First-principles data

## NiAgCu2 in P-3m1
WC results
density of states within about 0.2 eV of the Fermi level: 0.533 states/eV per atom
mean Fermi velocity: 5.361 10⁵ m/s
spin polarisation near the Fermi level: -18.40 %

## rock-salt BaTe in Fm-3m
HSE06@PBE results
computed smallest direct gap: 2.608 eV

## ordered Sn0.125Si0.875C in P3m1
revPBE results
mean electron effective mass: 0.38 m_e

## PtNiSi in F-43m, at 10 GPa
LDA results
density of states within about 0.2 eV of the Fermi level: 0.544 states/eV per atom
mean Fermi velocity: 7.250 10⁵ m/s

## ordered GaP0.25As0.75 in P-43m
HSE06+D3(BJ) results
computed band gap: 1.76 eV
experiment: GaP0.25As0.75 (alloy, F-43m): band gap = 1.72 eV (film, photoluminescence)

## PtCoGeSi in Pm
PET-OMat-S (machine-learned potential) results
volume: 14.2 Å³/atom

## TaW3S8 in P-6m2
PBE+D3(BJ) results
volume: 17.7 Å³/atom

## ordered Ga0.5Al0.5Sb in R3m, (0001)-plane biaxial strain: -1.2%
PET-OMAD-S (machine-learned potential) results
lowest optical phonon at the zone centre (negative if imaginary): 46.13 cm⁻¹

## ordered TlCl0.5I0.5 in P4/mmm
r2SCAN results
volume: 39.4 Å³/atom

## tetragonal SrTiO3 in I4/mcm, -2% biaxial strain in the (001) plane
MACE-MPA-0+D3(BJ) (machine-learned potential) results
lowest optical phonon at the zone centre (negative if imaginary): -134.8 cm⁻¹

## YAlO3 in R32
HSE06 results
computed smallest direct gap: 5.888 eV

## Co3Pt in Pm-3m, at 10 GPa
PBEsol results
volume: 11.3 Å³/atom

## Y2RuFeSi2 in P-4m2
PET-OMat-S (machine-learned potential) results
remark: without LO-TO splitting
highest zone-center phonon frequency: 384 cm-1

## double perovskite Cs2NaLaCl6
PBEsol results
lowest optical phonon at the zone centre (negative if imaginary): -35.04 cm⁻¹
mean electronic relative permittivity: 2.798
long-wavelength refractive index (mean over directions): 1.673
birefringence (extraordinary less ordinary index): 0.000

## gamma-Ca2SiO4 in Pnma, -1% biaxial strain in the (100) plane
PET-OMat-S (machine-learned potential) results
volume: 14.0 Å³/atom
experiment: unstrained Ca2SiO4 (Pnma): volume = 13.72 Å³/atom (diffraction)

## ε-NbN, initial structure: P63/mmc
PBE results
volume: 10.9 Å³/atom
experiment: NbN (Fm-3m): volume = 10.47 Å³/atom (diffraction)

## IrCu2In in R3m, under 2.5 GPa
PBEsol results
density of states within about 0.2 eV of the Fermi level: 0.488 states/eV per atom

## ordered GeS1.75Se0.25 in P3m1
PBE+D3(BJ) results
density: 4.170 g/cm³
mean distance to the nearest neighbour: 2.429 Å
lattice constant a: 3.431 Å
lattice constant c: 23.19 Å
mean distance from the Ge site to its 6 nearest neighbours: 2.434 Å

## AgGaO2 in R-3m, in the AgInO2 lattice
r2SCAN results
mean distance to the nearest neighbour: 2.147 Å
mean distance from the Ga site to its 6 nearest neighbours: 2.132 Å

## Cu3In2AlO6 in C2/m
PBE results
computed smallest direct gap: 1.220 eV

## ZrW2MoN4 in P2/m, +0.8% uniaxial strain along [100]
PBEsol results
remark: doubtful: the k-mesh, or the interpolation on it, may be too coarse
density of states within about 0.2 eV of the Fermi level: 0.416 states/eV per atom

## CdCr2S4 thiospinel
HSE06 results
computed band gap: 1.98 eV
experiment: optical gap = 1.6 eV (spinel, 298 K)

## RbLiMn3O6 in C2
SevenNet-0+D3(BJ) (machine-learned potential) results
lowest optical phonon at the zone centre (negative if imaginary): -149.9 cm⁻¹

## ordered MgSn0.5Ge0.5O3 in R3
SevenNet-l3i5 (machine-learned potential) results
elastic constant C44: 66.75 GPa
Poisson's ratio (Hill average): 0.276
longitudinal speed of sound in a polycrystal: 7.067 km/s
transverse speed of sound in a polycrystal: 3.930 km/s
elastic Debye temperature: 587.6 K